Calculated properties

Calculations on Ti$_2$Ni$_3$ (space group Cmcm, no. 63) (+2% uniaxial strain along [100]) with PBEsol yield a calculated energy band gap of 0.00 eV.
With PBEsol+DMFT, we obtain for Co2B (space group I4/mcm) (at 2.5 GPa) a calculated energy band gap of 0.00 eV. When Co2B (I4/mcm) at ambient pressure is measured, the band gap is 0 eV (a metal, no gap).
With HISS, we obtain for TiTaCu$_5$Pt (space group Pmm2, no. 25) (-3.6% biaxial strain in the (001) plane) a calculated energy band gap of 0.00 eV.
With TPSS, we obtain for Mo (space group Im-3m) (-2.25% biaxial strain in the (111) plane, other dimensions held) a calculated energy band gap of 0.00 eV. As measured, unstrained Mo (Im-3m) has a band gap of 0 eV (a metal, no gap).
Calculations on Cs$_2$MoBr$_5$I (space group I4mm, no. 107) (-1.5% biaxial strain in the (001) plane) with HSE06 (remark: doubtful: the run may have ended in a false, metastable or unconverged electronic or spin state) yield a calculated energy band gap of 0.00 eV.
Calculations on Sc2Ti2BiSb (space group I4mm) with HSE06 yield a calculated energy band gap of 0.00 eV.
Calculations on InAl5P3Sb3 (space group P3m1) (+0.8% biaxial strain in the (0001) plane) with HSE06 yield a calculated energy band gap of 0.28 eV.
With HSE06, we obtain for Ba$_2$CdAs$_2$ (space group Ibam, no. 72) a calculated energy band gap of 1.32 eV.